{"formula": "trigonal SiSn", "sg": "P3m1", "case": "biaxial ε_∥ = -1%, (0001) plane", "xc": "GGA-PBE", "lattice constant a [Å]": 4.243, "lattice constant c [Å]": 14.06, "density [g/cm³]": 4.448, "mean distance to the nearest neighbour [Å]": 2.544, "shortest distance from Sn to its first shell of neighbours [Å]": 2.607, "longest distance from Sn to its first shell of neighbours [Å]": 2.875}
{"formula": "hexagonal TmDyFe6", "sg": "P63/mmc", "xc": "GGA-PBE", "lattice constant a [Å]": 5.762, "lattice constant c [Å]": 8.624}
{"formula": "orthorhombic WOS", "sg": "Cmmm", "case": "+1% [100] uniaxial strain", "xc": "GGA-PBEsol", "lattice constant a [Å]": 6.970, "lattice constant b [Å]": 8.416, "lattice constant c [Å]": 2.897, "density [g/cm³]": 9.063, "mean distance to the nearest neighbour [Å]": 2.124, "shortest distance from S to its first shell of neighbours [Å]": 2.332}
{"formula": "orthorhombic MoAg", "sg": "Cmmm", "case": "biaxial ε_∥ = -0.8%, (001) plane", "xc": "GGA-PBEsol", "lattice constant a [Å]": 3.691, "lattice constant b [Å]": 3.714, "lattice constant c [Å]": 4.540, "density [g/cm³]": 10.88, "mean distance to the nearest neighbour [Å]": 2.618, "shortest distance from Ag to its first shell of neighbours [Å]": 2.618}
{"formula": "orthorhombic Ru3Co", "sg": "Imm2", "case": "-1.5% [010] uniaxial strain", "xc": "GGA-PBEsol", "lattice constant a [Å]": 2.674, "lattice constant b [Å]": 8.191, "lattice constant c [Å]": 4.563, "density [g/cm³]": 12.03, "mean distance to the nearest neighbour [Å]": 2.540, "shortest distance from Co to its first shell of neighbours [Å]": 2.536}
{"formula": "hexagonal MgCo2", "sg": "P63/mmc", "case": "non-spin-polarized", "xc": "DFT-LDA", "lattice constant a [Å]": 4.632, "lattice constant c [Å]": 7.603, "density [g/cm³]": 6.684, "mean distance to the nearest neighbour [Å]": 2.423, "measured": "MgCo2 (P63/mmc): a = 4.855, c = 7.941 Å (powder X-ray diffraction)"}
{"formula": "Ti3Co2Ni2Si5", "sg": "Pmm2", "xc": "GGA-PBE", "lattice constant a [Å]": 3.832, "lattice constant b [Å]": 3.898, "lattice constant c [Å]": 11.38, "density [g/cm³]": 5.072, "mean distance to the nearest neighbour [Å]": 2.372, "shortest distance from Ti to its first shell of neighbours [Å]": 2.360}
{"formula": "SrCoSO2", "sg": "P4/mmm", "xc": "GGA-PBE", "lattice constant a [Å]": 3.943, "lattice constant c [Å]": 4.708, "density [g/cm³]": 4.777, "mean distance to the nearest neighbour [Å]": 2.212}
{"formula": "orthorhombic CuBiS2", "sg": "Pnma", "xc": "GGA-PBEsol", "lattice constant a [Å]": 6.164, "lattice constant b [Å]": 3.884, "lattice constant c [Å]": 14.18, "density [g/cm³]": 6.585, "mean distance to the nearest neighbour [Å]": 2.352, "measured": "a = 6.141, b = 3.919, c = 14.524 Å (diffraction, on the paper's own axes), density 6.38 g/cm³ (emplectite)"}
{"formula": "monoclinic TiIrO4", "sg": "P21/c", "case": "-1.5% [001] uniaxial strain", "xc": "GGA-PBEsol", "lattice constant a [Å]": 5.490, "lattice constant b [Å]": 4.666, "lattice constant c [Å]": 5.375, "density [g/cm³]": 8.030, "mean distance to the nearest neighbour [Å]": 1.940, "shortest distance from O to its first shell of neighbours [Å]": 1.934}
{"formula": "Ti2MoIrSi4", "sg": "Pm", "case": "-3% biaxial strain in the (001) plane", "xc": "GGA-PBE", "lattice constant a [Å]": 4.695, "lattice constant b [Å]": 3.739, "lattice constant c [Å]": 6.471, "density [g/cm³]": 7.255, "mean distance to the nearest neighbour [Å]": 2.428, "shortest distance from Mo to its first shell of neighbours [Å]": 2.434}
{"formula": "trigonal HgSnSe3", "sg": "P3m1", "case": "+3.6% [11-20] uniaxial strain", "xc": "PBE+D3(BJ)", "lattice constant a [Å]": 3.990, "lattice constant c [Å]": 9.056, "density [g/cm³]": 7.242, "mean distance to the nearest neighbour [Å]": 2.710, "shortest distance from Sn to its first shell of neighbours [Å]": 2.727, "longest distance from Sn to its first shell of neighbours [Å]": 2.869}
{"formula": "Ga5AlP6", "sg": "P3m1", "xc": "GGA-PBE", "lattice constant a [Å]": 3.894, "lattice constant c [Å]": 19.07, "density [g/cm³]": 3.723, "mean distance to the nearest neighbour [Å]": 2.383}
{"formula": "tetragonal Pb2TeSe", "sg": "P4/mmm", "xc": "rev-vdW-DF2", "lattice constant a [Å]": 4.494, "lattice constant c [Å]": 6.357, "density [g/cm³]": 8.031, "mean distance to the nearest neighbour [Å]": 3.178}
{"formula": "trigonal Ta2W3MoN6", "sg": "P3m1", "case": "biaxial ε_∥ = +2%, (11-20) plane", "xc": "GGA-PBE", "lattice constant a [Å]": 3.042, "lattice constant c [Å]": 19.20, "density [g/cm³]": 12.09, "mean distance to the nearest neighbour [Å]": 2.012, "shortest distance from W to its first shell of neighbours [Å]": 1.986, "longest distance from W to its first shell of neighbours [Å]": 2.125}
{"formula": "orthorhombic TaNbP2", "sg": "Imm2", "case": "+0.5% [010] uniaxial strain", "xc": "GGA-PBEsol", "lattice constant a [Å]": 3.302, "lattice constant b [Å]": 3.337, "lattice constant c [Å]": 11.27, "density [g/cm³]": 8.977, "mean distance to the nearest neighbour [Å]": 2.515, "shortest distance from P to its first shell of neighbours [Å]": 2.512}